monoclinic Ag2In2Te3S (space group C2) by HSE → calculated VBM–CBM gap 1.03 eV
tetragonal NaBaCdP (space group P4/nmm) by GGA-PBEsol → average volume per atom 27.7 A^3/atom
Mo3S4Se2 (space group Cm), at 6 GPa by r²SCAN+D3(BJ) → calculated Eg (direct) 1.090 eV
tetragonal La4O3 (space group I4/mmm) by r²SCAN → average volume per atom 19.8 A^3/atom
cubic RuIr2Ge (space group Fm-3m) by GGA-PBEsol → calculated VBM–CBM gap 0.00 eV
tetragonal Sr3Lu2O5Te (space group P4/mmm) by HSE → density 6.508 g/cm³, mean nearest-neighbor separation 2.427 angstrom, cell length a 4.303 angstrom, unit-cell edge length c 11.30 angstrom, average nearest-neighbor distance at the 5-coordinate Lu site 2.150 angstrom
AuIn2SnBi (space group P3m1), +3% biaxial strain in the (0001) plane, other dimensions held by GGA-PBEsol → DOS near EF (about ±0.2 eV) 0.488 states/eV per atom, energy difference ΔE with respect to the unstrained lattice 16.05 meV/atom, average in-plane stress (tensile positive) 3.021 GPa
anatase (TiO2), +2% (001) biaxial strain, out-of-plane dimension fixed by r²SCAN → calculated Eg (direct) 2.742 eV; vs measured: unstrained TiO2 (anatase, I41/amd): smallest direct gap 3.5 eV
rhombohedral GaBPAs (space group R3m), +1.2% biaxial strain parallel to (0001) by DD-RSH-CAM → calculated Eg (direct) 1.728 eV
trigonal LuHBrI (space group P-3m1) by HSE06+D3(BJ) → effective mass of electrons 0.66 m₀
tetragonal TiHg (space group P4/nmm) by r²SCAN → average volume per atom 18.8 A^3/atom; vs measured: TiHg (P4/mmm): volume 18.29 Å³/atom (diffraction)
RbTlAg2Te2 (space group P-3m1) by HSE → calculated VBM–CBM gap 1.13 eV
orthorhombic AgTiSnS4 (space group Imma) by v2-sregTM → DOS near EF (about ±0.4 eV) 0.324 states/eV per atom
orthorhombic LaTaO4 by HSE (remark: doubtful: it includes the strain energy of another functional's geometry) → ΔEf -3.40 eV/atom
monoclinic Ag3InP2O8 (space group C2/m), +3% biaxial strain parallel to (001) by DSH → calculated Eg (direct) 4.622 eV
4H-ZnS, ε_[1-100] = -1%, uniaxial by PET-MAD-S 1.6 (machine-learned potential) → energy difference ΔE with respect to the unstrained lattice 0.564 meV/atom, uniaxial stress (tension positive) -0.911 GPa
orthorhombic YNiO3 perovskite by HSE → maximum site-projected spin moment 1.135 Bohr magnetons; vs measured: YNiO3 (monoclinic perovskite, P21/c): ordered moment 1.4 μB (for Ni, Ni2+ site of charge-disproportionated structure)
NiAgB2Br8 (space group P-3m1) by GGA-PBEsol → net spin moment 0.08 μB/atom
hexagonal Pd5Cu (space group P-62m) by GGA-PBEsol → DOS near EF (about ±0.2 eV) 1.856 states/eV per atom, Hill-averaged shear modulus GH 48.34 GPa, VRH-averaged elastic modulus E 134.0 GPa, elastic constant C11 269.5 GPa, elastic constant C12 182.5 GPa, elastic constant C13 139.6 GPa
layered LiCoO2 (space group R-3m) by GGA-PBEsol → wavenumber of the lowest-lying optical phonon at the Brillouin zone centre (negative if imaginary) 247.2 cm^-1
orthorhombic In2GaP2As (space group Imm2) by HSE06@PBE → calculated Eg (direct) 1.007 eV
UPt4B (space group P6/mmm) by LDA (remark: doubtful: it includes the strain energy of another functional's geometry) → ΔEf -0.42 eV/atom
monoclinic Al4Te3O3 (space group Cm) by GGA-PBEsol → ΔEf -1.50 eV/atom
tetragonal ZnCd3Ta2Pd18 (space group I4mm) by r²SCAN → DOS near EF (about ±0.4 eV) 0.647 states/eV per atom
orthorhombic Ta2AgCo3Ni2 (space group Cmmm) by MACE-MPA-0 (machine-learned potential) (remark: without LO-TO splitting) → maximum zone-center phonon frequency (no LO-TO splitting) 269 cm^-1
tetragonal SnInO4 (space group I-4m2) by GGA-PBEsol → DOS near EF (about ±0.2 eV) 1.175 states/eV per atom
trigonal MgLaNi2Ga2 (space group P-3m1), +0.8% biaxial strain parallel to (0001) by LDA → average volume per atom 17.2 A^3/atom
cubic MgSrCaFeO6 (space group F-43m) by SCAN (remark: doubtful: it includes the strain energy of another functional's geometry) → ΔEf -2.04 eV/atom
CuV3O8 (space group C2/m), +1% biaxial strain in the (010) plane, other dimensions held by r²SCAN → spin polarisation near the Fermi level 16.42 %, maximum site-projected spin moment 0.780 Bohr magnetons, average in-plane stress (tensile positive) 1.199 GPa
Y2ZrIr3 (space group P4/mmm) by LDA → DOS near EF (about ±0.2 eV) 0.487 states/eV per atom
triclinic C4H6N4O3S2 (space group P-1), -1.5% biaxial strain parallel to (100) by HSE06+D3(BJ) → calculated VBM–CBM gap 4.43 eV
orthorhombic VW3O8 (space group Immm), ε_[001] = -1.2%, uniaxial by r²SCAN → average volume per atom 10.9 A^3/atom